DFT results

At the r2SCAN level, LaPdIn (P-62m) shows a D(E) averaged from about 0.2 eV below to about 0.2 eV above EF of 0.733 states/eV per atom.
According to MS2, trigonal ordered SnS₀.₅Se₁.₅ (P3m1) (with the lattice vectors of W₂SSe₃) has a D(E) averaged from about 0.2 eV below to about 0.2 eV above EF of 0.497 states/eV per atom.
According to PBEsol, Ag4FCl3 (P4/mmm) (-1% biaxial strain in the (110) plane) has an electron effective mass m* of 0.28 m0.
At the PBE level, monoclinic Zn₂GeSiN₄ (Pc) shows a shortest N nearest-neighbour distance of 1.755 Å and a first-shell N bond distance (max.) of 2.083 Å.
At the PBEsol level, L12 VPt₃ shows a mean atomic volume of 14.5 Å3/atom. When VPt3 (Pm-3m) is measured, the volume is 14.59 Å³/atom (diffraction).
According to GLLB-SC, rosiaite-type SrSb₂O₆ (under biaxial strain of +3% in the (0001) plane) has a calculated Eg (direct) of 4.804 eV.
According to MACE-MPA-0 (machine-learned potential), monoclinic Ba₂Bi₂O₅ (P2₁/c) has a formation energy of -2.06 eV atom⁻¹.
According to SevenNet-l3i5 (machine-learned potential), Hf4TiCN4 (R3m) (+1.5% uniaxial strain along [11-20], other dimensions held) has a strain energy per atom of 3.181 meV/atom and a stress along the uniaxial loading direction (positive for tension) of 5.851 GPa.
According to Stillinger-Weber (force field), rhombohedral ordered Cd₀.₂Hg₀.₈S (R3m) has a bulk modulus K of 67 GPa.
At the MACE-MPA-0 (machine-learned potential) level, orthorhombic MnCoNi₆ (Pmm2) (+2% strain along the [010] axis, no transverse cell relaxation) shows a strain energy per atom of 4.064 meV/atom and a stress along the uniaxial loading direction (positive for tension) of 5.612 GPa.
According to PBE, monoclinic SrCrGa₃ (P2₁/m) has a net magnetic moment μ of 0.00 μ_B/atom.
According to r2SCAN, CaPbZr2O6 (I-42m) (remark: doubtful) has an electron effective mass m* of 0.52 m0.
At the rVV10 level, alpha-MgCl₂ (R3̄m) shows a frequency of the highest optical mode at Γ in the computed cell of 347.6 cm-1.
According to LDA, hexagonal Hf (P6/mmm) has a D(E) averaged from about 0.2 eV below to about 0.2 eV above EF of 0.835 states/eV per atom and a mean carrier speed at the Fermi energy of 3.582 10⁵ m/s.
According to r2SCAN+rVV10, trigonal PTaC₂ (P3m1) (remark: doubtful: it includes the strain energy of another functional's geometry) has a formation energy of 0.35 eV atom⁻¹.
According to HSE06@PBE, sphalerite ZnSe has a calculated band gap of 2.37 eV. In the lab, it shows a band gap of 2.67 eV (zincblende).
At the PET-OMAD-S (machine-learned potential) level, Cs2PbSnI6 (P4/m) shows a mean atomic volume of 45.9 Å3/atom.
According to r2SCAN, tetragonal Mn₃Ag₂Cu₅ (P4/mmm) has a calculated band gap of 0.00 eV.
According to r2SCAN, Pd4GeSi (Pmmn) has an a of 4.341 Å, a unit-cell edge length b of 5.620 Å, a unit-cell parameter c of 7.165 Å, a crystallographic density Dx of 10.00 g cm⁻³, an average nearest-neighbor distance of 2.487 Å and a shortest Pd nearest-neighbour distance of 2.391 Å.
At the Stillinger-Weber (force field) level, rhombohedral CdZn₄S₄Te (R3m) (+2% biaxial (0001) strain at constant perpendicular cell length) shows a strain energy per atom of 13.24 meV/atom and a mean biaxial stress (tension positive) of 4.428 GPa.
At the LDA (VWN) level, EuGa4 (I4/mmm) (+3% biaxial strain in the (001) plane) (remark: doubtful) shows a D(E) averaged from about 0.2 eV below to about 0.2 eV above EF of 0.428 states/eV per atom and a spin polarization near the Fermi level of 28.52 %.
According to WC, C15 NaPt2 (Fd-3m) has a calculated band gap of 0.00 eV.
At the PET-OMat-S (machine-learned potential) level, orthorhombic LaTiO₃ (+1.5% biaxial (001) strain at constant perpendicular cell length) shows a strain energy per atom of 6.085 meV/atom and a mean biaxial stress (tension positive) of 5.012 GPa.
According to PBE, a free-standing 2D crystal of ordered GaTe₀.₅Se₀.₅ (εxx = +2%, other strain components zero, x ∥ shortest lattice vector) (remark: doubtful) has an electron affinity (EA) of 4.50 eV.
According to PW91, tetragonal LiBiCr₄O₈ (I4̄m2) (+3.6% uniaxial deformation along [100]) has a max. atomic spin moment ms of 2.741 μB.
At the PBE level, cubic ZrSiO₄ (F4̄3m) shows a mean atomic volume of 23.8 Å3/atom. Measurements on ZrSiO4 (I41/amd) find a volume of 10.94 Å³/atom (diffraction).
According to HSE06@PBE, wurtzite AlSb (P6₃mc) has a calculated Eg (direct) of 1.498 eV. In experiments on AlSb (zincblende, F-43m), the smallest direct gap is 2.3 eV (295 K, critical point E0, electroreflectance).
At the SevenNet-0+D3(BJ) (machine-learned potential) level, monoclinic NaHSeO₄ (P2₁/c) (-1.2% uniaxial deformation along [001]) shows a strain energy per atom of 0.186 meV/atom and a stress along the uniaxial loading direction (positive for tension) of -0.375 GPa.
At the revPBE level, tetragonal PbSrHf₂O₆ (I4̄2m) shows a calculated Eg (direct) of 3.470 eV.
According to rev-vdW-DF2, rhombohedral GeSn₂C₂ (R3m) has a formation energy of 0.69 eV atom⁻¹.
According to PBE+D3(BJ), hexagonal CdCl₂ (P6₃mc) (with the lattice vectors of CdBr₂) has a wavenumber of the lowest-lying optical phonon at the Brillouin zone centre (negative if imaginary) of 13.93 cm-1, an orientationally averaged electronic relative permittivity εr,∞ of 3.144, a mean long-wavelength refractive index of 1.773 and an extraordinary minus ordinary refractive index of -0.255. Experiment gives unstrained CdCl2 (R-3m) a refractive index of 1.85 (at 589 nm, middle principal value).
At the TPSS level, orthorhombic Ti₄CN₃ (Cmmm) shows a D(E) averaged from about 0.2 eV below to about 0.2 eV above EF of 0.352 states/eV per atom.